Simulation summary

MACE-MPA-0+D3(BJ) (machine-learned potential) predicts that Th2NAsO (space group P1) has a volume of 19.4 Å³ per atom. PET-OMat-S (machine-learned potential) predicts that M-type TaLuO4 ((100) in-plane biaxial strain of -1%) has a volume of 11.8 Å³ per atom. As measured, unstrained TaLuO4 (P2/c) has a volume of 11.92 Å³/atom (diffraction). PBEsol gives Mn2Ba2O5 (space group No. 123) (remark: not the ground state) a density of states within about 0.2 eV of the Fermi energy of 0.243 states/eV per atom, a DOS spin polarization near E_F of 52.35 % and a maximum atom-resolved spin moment of 3.109 μB. HSE06 predicts that LaRbS2 (space group No. 166) has a volume of 30.8 Å³ per atom. When it is measured, the volume is 30.54 Å³/atom (293 K, diffraction). r2SCAN+rVV10 gives Sn2HfS5Se (space group No. 8) a distance from tin to the closest atom in its first coordination shell of 2.556 Å and a first-shell Sn bond distance (max.) of 2.672 Å. r2SCAN gives MnZnSnAgSe4 (space group No. 5) (magnetic moments in a 120° spiral) a density of states within about 0.4 eV of the Fermi energy of 0.257 states/eV per atom, a maximum atom-resolved spin moment of 4.218 μB and a ΔE vs. the calculation with initially parallel spins of 77.50 meV per Mn atom. BLYP predicts that ordered OsSbTe0.5S0.5 (space group No. 2) (-3.6% strain applied along the [010] axis) has a conduction-band effective mass of 0.47 m0. PBEsol gives NiCu4Pt2Rh (space group No. 139) ((001) plane strained biaxially by -1.5%, remaining dimensions unchanged) a density of states within about 0.2 eV of the Fermi energy of 1.333 states/eV per atom, a total energy per atom referenced to zero strain of 10.28 meV/atom and a mean in-plane stress (negative in compression) of -7.838 GPa.